DFT results

Formula  Symmetry  System  experimental value  Theory  Remark  Result
Gd2Sn2O7  Fd-3m  Ge substituting for Sn, 1 in 8  undoped Gd2Sn2O7 (Fd-3m): band gap 4.9 eV (experimental value quoted from Pei et al.)  DD-RSH-CAM  -  calculated widest DOS gap near the Fermi level EF 5.602 eV; calculated HOMO-LUMO gap 5.602 eV; total spin magnetic moment of the cell 56 μB; maximum site-projected spin moment 6.980 μB
Ca3Zn  Cmcm  neutral missing Ca atom (6-fold site), supercell of 24 atoms  -  r2SCAN  -  electronic DOS in a window of about ±0.4 eV centered on the Fermi energy 0.973 states/eV per atom
AcAlS3  C2/m  Te substituting for S (next to 2 Al), 1 in 18  -  HSE06  doubtful: it includes the strain energy of another functional's geometry  substitution energy E_sub 1.93 eV
ZnCdSn2As3Sb  P1  -  -  PBEsol+D3  doubtful: it includes the strain energy of another functional's geometry  Cd2Sn2As3Sb–Zn2Sn2As3Sb mixing energy (C2 endmembers as reference) 2.986 meV per atom
A15 Ti3Ir  Pm-3n  -  -  MS1  -  electronic DOS in a window of about ±0.4 eV centered on the Fermi energy 1.255 states/eV per atom
FeRhCo2 (100) surface  I-4m2  film thickness 7.2 Å  -  r2SCAN  -  average distance from each atom to its closest neighbor 2.519 Å; height difference between the highest and lowest nuclei in the film 5.494 Å; separation of the closest pair of atoms 2.502 Å
YSc2RhAl3Si2  Amm2  neutral missing Rh atom, 36-atom supercell, elemental reference states  -  HSE06  doubtful: it includes the strain energy of another functional's geometry  formation energy E_f 4.30 eV
damiaoite (PtIn2)  -  (311)-oriented surface, film thickness 5.8 Å  -  PBEsol  -  vacuum work function 4.37 eV
Ti2NbZn (100) surface  I4/mmm  film thickness 5.9 Å  -  TM  doubtful: it includes the strain energy of another functional's geometry  surface formation energy 2.27 J/m2
W2PtPd3  Pmm2  -  -  PBEsol  -  bulk modulus K 284 GPa
L12 VPd3  -  Al replacing Pd, 1-in-24 replacement  -  PBEsol+DMFT  -  largest local d moment surviving at long times in the paramagnet 2.001 μB; largest instantaneous d-shell moment m_inst 2.567 μB
HoOH  F-43m  -  -  MACE-MPA-0 (machine-learned potential)  -  formation energy per atom -2.44 eV/atom